PdCrO2 (palladium chromium oxide) (space group R-3m); LAK; ΔEf: -1.8 eV/atom
orthorhombic SnS (space group Pnma); GGA-PBEsol; volume per atom: 23 Å3/atom; vs experimental value: volume 24.19 Å³/atom (diffraction)